Calculated properties

In experiments on Al (Fm-3m), the volume is 16.60 Å³/atom (diffraction). According to DFT-PBEsol, face-centered cubic aluminum has a mean atomic volume of 16.2 Å³ per atom. At the SevenNet-l3i5 (machine-learned potential) level, Al2 La1 Ni1 (Cmmm, no. 65) shows an E_form of -0.59 eV per atom. At the DFT-PBEsol level, Mn2 Nb1 O6 V1 (R3, no. 146) (remark: not the ground state) shows a largest on-site spin moment of 4.297 μB. In experiments on CoSb3 (Im-3), the volume is 23.69 Å³/atom (diffraction). According to DFT-PBE, cobalt triantimonide (Im-3, no. 204) has a mean atomic volume of 23.6 Å³ per atom. At the Stillinger-Weber (force field) level, Zn4S3Se (Pm) (+0.75% uniaxial strain along [001]) shows a mean atomic volume of 20.8 Å³ per atom. At the DFT-PBEsol level, β-Sn (I41/amd) (-1.5% biaxial strain in the (001) plane) shows a D(E) averaged from about 0.2 eV below to about 0.2 eV above E_F of 0.451 states/eV per atom, a mean Fermi velocity ⟨v_F⟩ of 12.93 10⁵ m/s, an energy relative to the unstrained structure of 4.995 meV/atom and a mean in-plane stress σ_∥ (positive = tensile) of -2.020 GPa. At the PBE+D3(BJ) level, CaH2O2 (P-3m1) shows an electron effective mass m* of 0.48 m₀. At the DFT-PBE level, N3 Nb1 Ta1 V1 (P3m1, no. 156) (remark: doubtful: it includes the strain energy of another functional's geometry) shows an E_form of -1.05 eV per atom.